Simulation summary

## Ga4Te3S (P1), Fe substituting for Ga (site 4 of 4), 1 in 16
r2SCAN+D3(BJ) results
unit-cell edge length a: 3.957 Å
b lattice parameter: 6.826 Å
length of lattice vector c: 8.630 Å
mean dopant-site bond length (CN = 4): 2.550 Å
volumetric strain based on volume per atom: -0.339 %

## cubic TaC, B-for-C substitution, 1 out of 16
DFT-PBE results
unit-cell edge length a: 4.486 Å
mean dopant-site bond length (CN = 6): 2.249 Å
volumetric strain based on volume per atom: 0.520 %

## AlAs (I-4m2, tetragonal), ε_biaxial = +1.5%, strain plane (001)
DFT-PBE results
unit-cell edge length a: 4.114 Å
length of lattice vector c: 5.658 Å

## MoCrC2 (P-3m1, trigonal)
DFT-PBEsol results
unit-cell edge length a: 2.805 Å
length of lattice vector c: 5.430 Å

## hP12-WB2, Mo-for-W substitution, 1 out of 16
DFT-PBEsol results
unit-cell edge length a: 3.002 Å
length of lattice vector c: 13.95 Å
mean dopant-site bond length (CN = 10): 2.335 Å
volumetric strain based on volume per atom: -0.041 %

## orthorhombic NiGe
DFT-PBE results
unit-cell edge length a: 5.396 Å
b lattice parameter: 3.478 Å
length of lattice vector c: 5.843 Å
crystallographic density D_x: 7.956 g/cm³
avg. NN distance r_NN: 2.354 Å
shortest nearest-neighbor distance: 2.354 Å
measured: a = 5.381, b = 3.428, c = 5.811 Å (diffraction, on the paper's own axes)

## AlPS4 (I-4)
DFT-PBEsol results
unit-cell edge length a: 5.516 Å
length of lattice vector c: 8.605 Å
crystallographic density D_x: 2.361 g/cm³
avg. NN distance r_NN: 2.093 Å
shortest nearest-neighbor distance: 2.056 Å

## Hg3S2Te (P3m1)
DFT (r2SCAN) results
unit-cell edge length a: 4.341 Å
length of lattice vector c: 10.68 Å
crystallographic density D_x: 7.562 g/cm³
avg. NN distance r_NN: 2.603 Å
shortest nearest-neighbor distance: 2.535 Å